[PET-OMAD-S (machine-learned potential)] CdSiN2 (I-42d, tetragonal): average volume per atom = 11.8 Å³ per atom
[HSE06 hybrid DFT] hafnon (HfSiO4): average volume per atom = 10.7 Å³ per atom [lab value: volume = 10.73 Å³/atom (diffraction)]
[PET-OMat-S (machine-learned potential)] L12 TiAl3 (Pm-3m): average volume per atom = 15.8 Å³ per atom
[GGA-PBEsol] A15 Mo3Si: average volume per atom = 14.4 Å³ per atom [lab value: volume = 14.64 Å³/atom (diffraction)]
[r2SCAN meta-GGA] Sr2SiGeO6 (P4/mmm), 1 + 1 superlattice: average volume per atom = 10.4 Å³ per atom
[r2SCAN meta-GGA] WB2 (R-3m, rhombohedral): average volume per atom = 9.5 Å³ per atom [lab value: WB2 (P6/mmm): volume = 8.03 Å³/atom (diffraction)]
[MACE-MPA-0 (machine-learned potential)] Ag2AuNi (R3m, rhombohedral): average volume per atom = 16.3 Å³ per atom
[r2SCAN meta-GGA] InAlGa2PAs3 (Pm, monoclinic), superlattice with 1/1 periodicity: average volume per atom = 23.4 Å³ per atom
[r2SCAN meta-GGA] GaRhMo6 (Pm-3, cubic): average volume per atom = 15.2 Å³ per atom
[HSE06 hybrid DFT] RbCsBr2Cl4 (R-3m, rhombohedral), superlattice with 2/2 periodicity: average volume per atom = 33.8 Å³ per atom
[r2SCAN meta-GGA] A15 InNb3: average volume per atom = 18.7 Å³ per atom [lab value: volume = 18.64 Å³/atom (diffraction)]
[r2SCAN meta-GGA] MnNdGe (P4/nmm, tetragonal) (remark: not the ground state; doubtful): average volume per atom = 22.6 Å³ per atom
[HSE06 hybrid DFT] AgYMgLi (I-4m2, tetragonal), superlattice with 3/3 periodicity: average volume per atom = 22.2 Å³ per atom
[GGA-PBEsol] AgAl (P-3m1, trigonal), superlattice with 4/4 periodicity: average volume per atom = 16.4 Å³ per atom [lab value: AgAl (R-3m): volume = 17.18 Å³/atom (diffraction)]
[PET-OMAD-S (machine-learned potential)] A15 AuTa3: average volume per atom = 17.3 Å³ per atom [lab value: volume = 17.78 Å³/atom (diffraction)]
[r2SCAN+D3(BJ)] PdTeSe (P-3m1), 4 + 4 superlattice: average volume per atom = 22.0 Å³ per atom
[SevenNet-0 (machine-learned potential)] SnMgSb2 (I-42d, tetragonal): average volume per atom = 35.9 Å³ per atom
[MACE-MPA-0+D3(BJ) (machine-learned potential)] Ge2InGaBi2Se2 (P3m1), 2 + 2 superlattice: average volume per atom = 28.9 Å³ per atom
[WC] PtPdSi (P4/nmm, tetragonal), superlattice with 1/1 periodicity: average volume per atom = 15.4 Å³ per atom
[PET-OMat-S (machine-learned potential)] Pb2Ga2KCs (P4mm, tetragonal): average volume per atom = 36.3 Å³ per atom
[HSE06 hybrid DFT] MgP2 (I4122, tetragonal): average volume per atom = 21.4 Å³ per atom
[vdW-DF3-opt1] 3R-NbSe2: average volume per atom = 21.5 Å³ per atom [lab value: volume = 21.62 Å³/atom (diffraction)]
[SevenNet-l3i5 (machine-learned potential)] La2TeSO2 (Aem2, orthorhombic), superlattice with 2/2 periodicity: average volume per atom = 22.0 Å³ per atom
[GGA-PBEsol] AlScTe3 (Pmm2, orthorhombic), superlattice with 2/2 periodicity: average volume per atom = 36.6 Å³ per atom
[GGA-PBEsol] HfFeIrGa (F-43m): average volume per atom = 14.3 Å³ per atom
[PET-MAD-S 1.6 (machine-learned potential)] Ti8VMo (P4/m), 1 + 1 superlattice: average volume per atom = 16.8 Å³ per atom
[WC] Ir2LaAsSi (I4mm, tetragonal): average volume per atom = 17.8 Å³ per atom
[PET-OMat-S (machine-learned potential)] LaCoSi3 (I4mm): average volume per atom = 16.9 Å³ per atom
[PET-MAD-S 1.6 (machine-learned potential)] W2TiTa (Pmma, orthorhombic), superlattice with 4/4 periodicity: average volume per atom = 16.4 Å³ per atom
[HSE06 hybrid DFT] CuCeSi (P63/mmc, hexagonal): average volume per atom = 21.0 Å³ per atom [lab value: volume = 20.44 Å³/atom (diffraction)]
[GGA-PBEsol] VSi2 (I4/mmm, tetragonal): average volume per atom = 12.5 Å³ per atom [lab value: VSi2 (P6422): volume = 12.82 Å³/atom (diffraction)]
[MS0] SnInAu2 (P-6m2, hexagonal), superlattice with 1/1 periodicity: average volume per atom = 21.7 Å³ per atom